{"formula": "trigonal Al1 As3 Ga2", "sg": "P3m1, trigonal", "case": "+2% uniaxial strain along [11-20], other dimensions held", "xc": "GW (G₀W₀@PBE)", "computed electronic band gap [eV]": 0.9}
{"formula": "hexagonal La1 Si2 Zn3", "sg": "P6/mmm, hexagonal", "case": "started as P63/mcm", "xc": "r2SCAN", "average volume per atom [A^3/atom]": 18}
{"formula": "defect chalcopyrite HgIn2Te4", "xc": "rSCAN", "remark": "doubtful: it includes the strain energy of another functional's geometry", "formation energy [eV/atom]": -0.4}
{"formula": "trigonal Cd1 Pb1 Te2", "sg": "P3m1, trigonal", "xc": "TPSS", "remark": "doubtful", "orientationally averaged effective hole mass (harmonic average) [m_e]": 0.519}
{"formula": "CsCl-type HgMn", "sg": "Pm-3m, cubic", "case": "+0.5% uniaxial strain along [001]", "measured": "unstrained HgMn (Pm-3m): ordered moment 3.7 μB (powder, for Mn, neutron diffraction)", "xc": "PBEsol", "DOS near E_F (about ±0.4 eV) [states/eV per atom]": 0.587, "max. atomic spin moment m_s [Bohr magnetons]": 3.549, "E_strained − E_unstrained [meV atom⁻¹]": -0.011, "uniaxial stress (+ tensile, − compressive) [GPa]": -0.021}
{"formula": "rhombohedral antimony", "sg": "R-3m, rhombohedral", "case": "-0.75% uniaxial strain along [1-100]", "xc": "SevenNet-l3i5 (machine-learned potential)", "wavenumber of the lowest-lying optical phonon at the Brillouin zone centre (negative if imaginary) [cm⁻¹]": 94.84}
{"formula": "Na4Br3Cl", "sg": "Pm-3m", "case": "-1% biaxial strain in the (001) plane", "xc": "LDA", "orientationally averaged effective hole mass (harmonic average) [m_e]": 0.894, "E_strained − E_unstrained [meV atom⁻¹]": 1.142, "half-trace of the in-plane stress tensor (compression negative) [GPa]": -0.721}
{"formula": "In3AlP2As2", "sg": "Pmm2", "case": "Pm order", "xc": "r2SCAN", "length of lattice vector a [Å]": 4.169, "lattice parameter b [Å]": 8.323, "c [Å]": 5.892, "density [g/cc]": 4.737, "mean nearest-neighbor separation [Å]": 2.495}
{"formula": "Nb2Mo2CN3", "sg": "P2/m", "case": "+2% uniaxial strain along [010]", "xc": "PBEsol", "computed electronic band gap [eV]": 0.0}
{"formula": "monoclinic Ti1 W1", "sg": "P2_1/m, monoclinic", "case": "+1% biaxial strain in the (001) plane", "xc": "PBEsol", "DOS near E_F (about ±0.2 eV) [states/eV per atom]": 1.170, "average Fermi velocity [10⁵ m/s]": 3.336, "E_strained − E_unstrained [meV atom⁻¹]": 2.524, "half-trace of the in-plane stress tensor (compression negative) [GPa]": 2.612}
{"formula": "δ-tantalum mononitride", "sg": "Fm-3m, cubic", "xc": "PBE", "average Fermi velocity [10⁵ m/s]": 10.04}
{"formula": "monoclinic Hf1 Ru4 Si4 Sr1", "sg": "C2/m, monoclinic", "case": "+1.6% biaxial strain in the (010) plane", "xc": "PBEsol", "length of lattice vector a [Å]": 10.47, "lattice parameter b [Å]": 4.067, "c [Å]": 8.425, "density [g/cc]": 7.913, "mean nearest-neighbor separation [Å]": 2.483, "shortest Hf nearest-neighbour distance [Å]": 3.075}
{"formula": "hexagonal Mo1 S4 W1", "sg": "P-6m2, hexagonal", "case": "+3% biaxial strain in the (0001) plane", "measured": "unstrained Mo1 S4 W1 (alloy, P63/mmc): band gap 1.4 eV (photoluminescence at ambient conditions)", "xc": "LDA", "computed electronic band gap [eV]": 0.4}
{"formula": "monoclinic Ta2 Ti1 W2", "sg": "Cm, monoclinic", "case": "-2.4% uniaxial strain along [001]", "xc": "PBE", "DOS near E_F (about ±0.2 eV) [states/eV per atom]": 1.104, "E_strained − E_unstrained [meV atom⁻¹]": 6.861, "uniaxial stress (+ tensile, − compressive) [GPa]": -5.416}
{"formula": "trigonal Hf2 Mo1 N4 Zr1", "sg": "P3m1, trigonal", "case": "+1% biaxial strain in the (0001) plane", "xc": "PET-OMat-S (machine-learned potential)", "average volume per atom [A^3/atom]": 12}
{"formula": "trigonal Co1 Ru5", "sg": "P-3m1, trigonal", "case": "+3% biaxial strain in the (0001) plane", "xc": "WC", "net magnetization [μB/atom]": 0.2}
{"formula": "tetragonal strontium gallium tantalate", "sg": "I4/m, tetragonal", "case": "+1% biaxial strain in the (001) plane", "measured": "unstrained Sr2GaTaO6 (I4/m): volume 12.27 Å³/atom (298 K, diffraction)", "xc": "PBE", "average volume per atom [A^3/atom]": 13}
{"formula": "tetragonal Bi1 Ho1 Pt1", "sg": "P4_2/mmc, tetragonal", "xc": "PBEsol", "net magnetization [μB/atom]": 1.2}
{"formula": "cubic Cu1 Fe2 Se4", "sg": "Fd-3m, cubic", "xc": "LDA", "formation energy [eV/atom]": -0.3}
{"formula": "TiNi4As2", "sg": "P42/mnm", "case": "+1.5% uniaxial strain along [110]", "xc": "MACE-MPA-0 (machine-learned potential)", "E_strained − E_unstrained [meV atom⁻¹]": 1.299, "uniaxial stress (+ tensile, − compressive) [GPa]": 2.079}
{"formula": "Al2B3N3P2", "sg": "Cm", "case": "at 15 GPa", "xc": "r2SCAN", "length of lattice vector a [Å]": 9.536, "lattice parameter b [Å]": 2.992, "c [Å]": 7.395, "density [g/cc]": 3.347, "mean nearest-neighbor separation [Å]": 1.681, "shortest Al nearest-neighbour distance [Å]": 1.839}
{"formula": "rhombohedral As1 Ca2 F1", "sg": "R-3m, rhombohedral", "xc": "PET-MAD-S 1.6 (machine-learned potential)", "average volume per atom [A^3/atom]": 22}
{"formula": "Li2BiNbO6", "sg": "R3", "xc": "HSE06@PBE", "computed electronic band gap [eV]": 2.7}
{"formula": "orthorhombic titanium orthosilicate", "sg": "Cmmm, orthorhombic", "case": "on the lattice of SnSiO4", "xc": "HSE06", "computed smallest direct gap [eV]": 2.601}
{"formula": "damiaoite (PtIn2)", "case": "at 2 GPa", "xc": "LDA", "computed electronic band gap [eV]": 0.0}
{"formula": "Pt6Ge2Si", "sg": "P-62m", "case": "+2% uniaxial strain along [1-100]", "xc": "WC", "DOS near E_F (about ±0.2 eV) [states/eV per atom]": 0.205}
{"formula": "tetragonal Mg1 O2 Zn1", "sg": "P4/mmm, tetragonal", "xc": "PBE", "remark": "without LO-TO splitting", "maximum zone-center phonon frequency (no LO-TO splitting) [cm⁻¹]": 482}
{"formula": "hexagonal In1 Mg5", "sg": "P-62m, hexagonal", "case": "+2.4% biaxial strain in the (0001) plane, other dimensions held", "xc": "PBEsol", "remark": "doubtful", "DOS near E_F (about ±0.2 eV) [states/eV per atom]": 0.433}
{"formula": "BaSrTi2O6", "sg": "P4/mmm", "case": "+1.5% uniaxial strain along [001], other dimensions held", "xc": "PBE", "E_strained − E_unstrained [meV atom⁻¹]": 2.248, "uniaxial stress (+ tensile, − compressive) [GPa]": 4.082}
{"formula": "orthorhombic Cd4 S3 Se1", "sg": "Pmm2, orthorhombic", "xc": "PBE", "first-shell Cd bond distance (max.) [Å]": 2.668}
{"formula": "tetragonal N2 Sc1 Y1", "sg": "P4/mmm, tetragonal", "xc": "PBE", "formation energy [eV/atom]": -1.7}
{"formula": "tetragonal Hf1 O6 Pb2 Sn1", "sg": "P4mm, tetragonal", "xc": "MACE-MPA-0 (machine-learned potential)", "remark": "without LO-TO splitting", "maximum zone-center phonon frequency (no LO-TO splitting) [cm⁻¹]": 710}